crystal  symmetry  case  method  mean atomic volume [Å^3/atom]  experimental value
YGa4AlP6  P3m1  -  vdW-DF3-opt1  21.8  -
Eu3Mg2Cu2P4  P-3m1  -  HSE06  21.3  -
RuPt  P4/mmm  -  AM05  14.1  -
Cd2Mg5Te7  R3m  -  MACE-MPA-0 (machine-learned potential)  35.1  -
ordered Cd0.25Zn0.75Se  R3m  -1.2% (11-20) biaxial strain  Stillinger-Weber (force field)  23.6  -
Ti2CoPtNi2Zn2  C222  -  HSE06  12.8  -
YPdHgGe2  I-4m2  -  BEEF-vdW  20.7  -
K4SnGeSe2Te2  Pm  -  PET-MAD-S 1.6 (machine-learned potential)  37.8  -
CaMgAu2Sn  I-4m2  -  HSE06  23.3  -
YAu  Cmcm  -  r2SCAN+SOC  23.6  YAu (Pm-3m): volume 22.54 Å³/atom (diffraction)
Mg2Hg4SeS5  Cm  -  PET-OMat-S (machine-learned potential)  26.2  -
ordered Rb0.8K0.2H  R-3m  -1% (0001) biaxial strain  LDA  23.4  -
CaLaRu2Sn2  P4mm  +4.5% (001) biaxial strain  HSE12s  25.9  -
YRh2PtB  P4/mmm  -  PBEsol+U  14.6  -
CdZn3SeTe3  R3m  at 2 GPa  SCAN+rVV10  27.0  -
Zr2Cr3Ir  R-3m  -  SevenNet-l3i5 (machine-learned potential)  15.7  -
AgPS  Pnma  at 3 GPa  r2SCAN  19.9  -
Ti2FeIr2PdAl2  P-4m2  -2% (001) biaxial strain  r2SCAN  13.8  -
In4AlP4Sb  Imm2  -  PBEsol  25.9  -
TiZrGe  Ima2  -  optB86b-vdW  18.1  -
TaMo3Se7Te  P3m1  at 4.5 GPa  rVV10  20.7  -
Ti4CO  P2/m  -  r2SCAN  12.6  -
Hf3Rh3Ni2B  P-62m  -  r2SCAN  14.1  -
MgYZn2In  F222  -  PBEsol  20.3  -